r2SCAN+rVV10 predicts that InAlSe2 (space group C2/c) has a ΔHf of -0.76 eV per atom.
r2SCAN predicts that Sn₄NiFe₄ (space group C2/m) has a ΔHf of 0.15 eV per atom.
r2SCAN+rVV10 gives AuPO₃ (space group C2/c) a ΔHf of -1.52 eV per atom.
r2SCANh gives Sr₄Ag₆HgCdAs₆O₂₄ (space group P1) a ΔHf of -1.56 eV per atom.
r2SCAN predicts that AlCo₂Sc₃ (space group Fd-3m) has a ΔHf of -0.30 eV per atom.
r2SCAN predicts that Sr₂BN₂Cl (space group Pnma) has a ΔHf of -1.71 eV per atom.
r2SCAN+rVV10 predicts that BiAg₃Se₄ (space group C2/m) has a ΔHf of -0.19 eV per atom.
r2SCAN+rVV10 predicts that chalcopyrite GaInAs₂ has a ΔHf of -0.39 eV per atom.
r2SCAN+rVV10 gives VIn₅Hg₂K₈Te₁₆ (space group I-4m2) a ΔHf of -0.78 eV per atom.
r2SCAN predicts that Ba2AlNbO6 (space group P-3m1) has a ΔHf of -3.22 eV per atom.
r2SCAN+U predicts that W₂Ti₁₃O₃₂ (space group Pmm2) has a ΔHf of -3.07 eV per atom.
r2SCAN predicts that AgThAsO (space group P4/nmm) has a ΔHf of -2.05 eV per atom.
r2SCAN+rVV10 predicts that PbCa₃Sr₄S₈ (space group R-3m) has a ΔHf of -2.25 eV per atom.
r2SCAN predicts that RaIr2P2 (space group P3221) has a ΔHf of -0.84 eV per atom.
r2SCAN+rVV10 predicts that Ba₃NaPS₃Br₄ (space group P6₃) has a ΔHf of -1.87 eV per atom.
When Mo2Zr (Fd-3m) is measured, the formation enthalpy is -0.06011 eV/atom (powder, high-temperature direct synthesis calorimetry). r2SCAN predicts that cubic Laves phase Mo₂Zr has a ΔHf of -0.13 eV per atom.